Computed values

With HSE06, we obtain for CuHg2GaS4 (space group Cm) a calculated minimum vertical gap between the valence and conduction bands of 0.69 eV, a calculated E_gap with SO coupling of 0.68 eV, a density of 5.92 g cm⁻³ and an energy above the convex hull of competing phases of 63 meV per atom. Calculations on the NbWB(041) surface (space group Cmcm) with r2SCAN yield a WF of 5.0 eV. Calculations on Ca4P2O (space group I4/mmm) with r²SCAN+rVV10 yield a magnetization M of 0.0 μB per atom. Calculations on the (114) surface of Pd4AlSb (space group Pnma) with r2SCAN yield a WF of 4.7 eV. Calculations on GdPt₂Sn (space group P6₃/mmc) with r2SCAN yield a density of 13.50 g cm⁻³, an energy above the convex hull of competing phases of -25 meV per atom, an atomisation energy per atom of 5.69 eV atom⁻¹ and an electronic density of states at the Fermi level N(EF) of 0.45 per eV per atom. With r2SCAN, we obtain for CoTe₇Se₈O₃₂ (space group P1) a cell volume per atom of 16 Å^3/atom. Calculations on Hf₃Cu₄Ge₂ (space group P6̄2m) with r2SCAN yield a cell volume per atom of 15 Å^3/atom. Experiment gives MgSiO3 (enstatite, Pbca) a formation enthalpy of -1548.9 kJ/mol (298 K). Calculations on high-pressure clinoenstatite (MgSiO₃) (space group C2/c) with r²SCAN+U yield an E_form of -3.1 eV atom⁻¹. Calculations on Mn3Al2Si3O12 (space group Ia-3d) with r²SCAN+U yield a lowest zone-centre optical mode frequency of 103 cm^-1. With r2SCAN, we obtain for Sr2Sc2(B2O5)(BO3)2 (space group P-1) a density of 3.65 g cm⁻³, an energy above the convex hull of competing phases of -1 meV per atom and an atomisation energy per atom of 6.70 eV atom⁻¹. When BiMg2O2(PO4) (Pnma) is measured, the volume is 12.25 Å³/atom (diffraction). Calculations on BiMg₂O₂(PO₄) (space group Cmcm) with r²SCAN+rVV10 yield a cell volume per atom of 12 Å^3/atom. With r²SCAN+rVV10, we obtain for GaAlP₂ (space group P4̄m2) a cell volume per atom of 20 Å^3/atom. Calculations on Sc5Se7 (space group C2/m) with r2SCAN yield an E_form of -1.9 eV atom⁻¹. With the study of doping limits (r²SCAN+rVV10, against HSE06's band edges), we obtain for SmGaTe₂ (space group P2₁/m) an E_CBM − E_pin for n-type doping of 0.47 eV, a VBM-referenced Fermi energy at the hole-doping limit of -0.13 eV and a minimum of the electron and hole doping limits of -0.13 eV. Calculations on CaMgFe₂Ti₂(PO₄)₆ (space group R3) with r²SCAN+U yield an E_form of -2.7 eV atom⁻¹. Calculations on Ba₁₅TiP₄₈ (space group P1) with r²SCAN+rVV10 yield a density of 3.77 g cm⁻³, an energy above the convex hull of competing phases of 58 meV per atom and an atomisation energy per atom of 4.04 eV atom⁻¹. With HSE06, we obtain for Ag8Ga7CrO16 (space group R-3m) a cell volume per atom of 12 Å^3/atom. With r²SCAN+rVV10, we obtain for Ba₃WN₄ (space group Pbca) a density of 6.38 g cm⁻³, an energy above the convex hull of competing phases of -191 meV per atom and an atomisation energy per atom of 5.47 eV atom⁻¹. With r2SCAN, we obtain for LuBi₁₅Zr₁₆O₅₆ (space group R3̄m) a magnetization M of 0.0 μB per atom. Calculations on the AlB2-type TaB₂(101̄1) surface (space group P6/mmm) with the study of adsorption in HSE06 (starting from r²SCAN's structures) yield a HSE06-calculated hydrogen adsorption energy ΔE_H of -0.046 eV. Calculations on LaNiB3O7 (space group Cmme) (gap: HSE06, wavelength: 589, thickness: 500) with r²SCAN+U yield a calculated Kane energy parameter of the lowest vertical band-to-band transition of 0.02 eV. With r2SCAN, we obtain for Fe₃Ge₂ (space group R3̄m) an E_form of 0.0 eV atom⁻¹. Calculations on a neutral Tb vacancy in TbWB4 (space group Pbam) (Tb-rich) with r2SCAN yield a defect formation enthalpy ΔHf of 6.0 eV. Calculations on ReIr (space group P6̄m2) with r2SCAN yield a density of 21.92 g cm⁻³, an atomisation energy per atom of 7.54 eV atom⁻¹ and an electronic density of states at the Fermi level N(EF) of 0.636 per eV per atom. Calculations on the (40-1) surface of In2GeSe4 (space group C2/m) with r²SCAN+rVV10 yield a γ_surf of 0.4 J m⁻². Calculations on alpha-SrCN₂ with r²SCAN+rVV10 yield a magnetization M of 0.0 μB per atom. In the lab, Cs2O (R-3m) shows a band gap of 2.0 eV (n-type). Calculations on anti-CdCl2-type Cs2O (space group R-3m) with HSE06 yield a calculated VBM–CBM gap of 2.3 eV. Calculations on CeNi (space group Cmcm) with r2SCAN yield a cell volume per atom of 20 Å^3/atom. With r²SCAN+rVV10, we obtain for Sc₅Ru (space group C2/m) a calculated VBM–CBM gap of 0.0 eV. With r2SCAN, we obtain for the (-111) surface of AgGa7Si8O28 (space group P1) (remark: may be polar) a γ_surf of 1.2 J m⁻². With HSE06, we obtain for Ba₂SrMoO₆ (space group P2₁/c) a calculated minimum vertical gap between the valence and conduction bands of 3.69 eV and a calculated E_gap with SO coupling of 3.61 eV. With optB86b-vdW, we obtain for Y₂PtSe (space group R3̄m) a cell volume per atom of 24 Å^3/atom.